Benchmark for MnAs2O6 (P-31m)

Lattice constant c. Calculations give 4.737 Å with PBE, 4.686 Å with r2SCAN and 4.653 Å with PBEsol. Experiment gives 4.692 Å (neutron powder diffraction).

Lattice constant a. Calculations give 4.857 Å with PBEsol, 4.885 Å with PBE and 4.815 Å with r2SCAN. Measurements give 4.796 Å (neutron powder diffraction).